- Al2Rh (Fm-3m, cubic), Ni_Al defect, 1/16 substitution: AM05 (remark: doubtful) density of states within about 0.4 eV of the Fermi energy 0.492 states/eV per atom
- C2TaZr (R-3m, rhombohedral), W_Ta defect, doped with 12.5% tungsten: r2SCAN density of states within about 0.4 eV of the Fermi energy 0.273 states/eV per atom
- BN (Fmm2, orthorhombic), isolated sheet, N = 3 layers: LDA computed minimum direct band gap 4.026 eV [experiment: BN (hexagonal (h-BN), P63/mmc): smallest direct gap 6.45 eV (film, doped, 300 K, photocurrent excitation spectroscopy)]
- RbMnBr3 (P63/mmc), (10-10) surface, 13.2 Å film: PBE electron affinity χ 3.43 eV